First-principles data

MgGaAlO4 in No. 74, (001) plane strained biaxially by -1.5%; GGA-PBEsol; volume: 9.9 Å³/atom
L12 TiZn3 in No. 221; r²SCAN; C44: 85.20 GPa; Voigt-Reuss-Hill Poisson ratio ν_VRH: 0.320; polycrystalline P-wave velocity: 5.013 km/s; transverse acoustic velocity v_T in polycrystalline form: 2.579 km/s; θ_D from elastic constants: 352.0 K
KSrCO3F in No. 187, fixed KCaCO3F cell; vdW-DF-cx (remark: doubtful); harmonic mean of the directional hole effective masses: 1.757 m_0
CuSbCl4 in No. 12; r²SCAN+D3(BJ)-ATM (remark: doubtful); CBM effective mass: 0.73 m_0
TiTa2CN2 in No. 187; PET-OMat-S (machine-learned potential); C44: 133.1 GPa; Voigt-Reuss-Hill Poisson ratio ν_VRH: 0.246; polycrystalline P-wave velocity: 6.680 km/s; transverse acoustic velocity v_T in polycrystalline form: 3.877 km/s; θ_D from elastic constants: 579.5 K
Zn5Hg2SeTe6 in No. 44; PET-MAD-S 1.6+D3(BJ) (machine-learned potential); shear modulus (VRH average): 20.58 GPa; Hill Young's modulus E_H: 53.98 GPa; Voigt-Reuss-Hill Poisson ratio ν_VRH: 0.312; polycrystalline P-wave velocity: 3.409 km/s; transverse acoustic velocity v_T in polycrystalline form: 1.783 km/s; θ_D from elastic constants: 193.7 K
thortveitite-type indium pyrosilicate; revTPSS (remark: doubtful: it includes the strain energy of another functional's geometry); formation enthalpy: -2.28 eV/atom
LuScSi2O7 in No. 5; MACE-MPA-0 (machine-learned potential); frequency of the lowest Γ-point optical mode (negative values denote imaginary frequencies): 117.4 cm⁻¹
In2Ga3AlP6 in Cm, +1.6% biaxial strain in the (100) plane; LDA; calculated E_g: 0.86 eV
ZrSiC2 in No. 186, fixed TiSiC2 cell; GGA-PBE; ⟨d_NN⟩: 1.906 angstrom; mean Zr-site bond distance (CN = 4): 2.075 angstrom
YLuSe2F2 in R-3m, +1.6% biaxial strain in the (0001) plane; HSE06@PBE; calculated smallest direct gap: 3.989 eV
manganese disulphide (MnS2) in No. 58; LDA (remark: not the ground state; doubtful); electronic density of states near the Fermi level (within about 0.2 eV): 0.379 states/eV per atom; DOS spin polarization near E_F: -25.35 %
alpha-cobaltous sulfate, (100) plane strained biaxially by -1.2%; GGA-PBE; total magnetic moment per atom: 0.50 μB/atom
SnSi3Ge4 in Amm2, +2.4% uniaxial strain along [010], other dimensions held; HSE; calculated E_g: 0.41 eV
Lu3Mn3Ga2Si in No. 174, (0001) plane strained biaxially by -2%; PET-OMat-S (machine-learned potential); strain energy E_s: 4.249 meV/atom; mean biaxial stress (tension positive): -1.859 GPa
gold (Au) in No. 225; PBE+D3(BJ); volume: 17.5 Å³/atom [experiment: volume = 16.96 Å³/atom (diffraction)]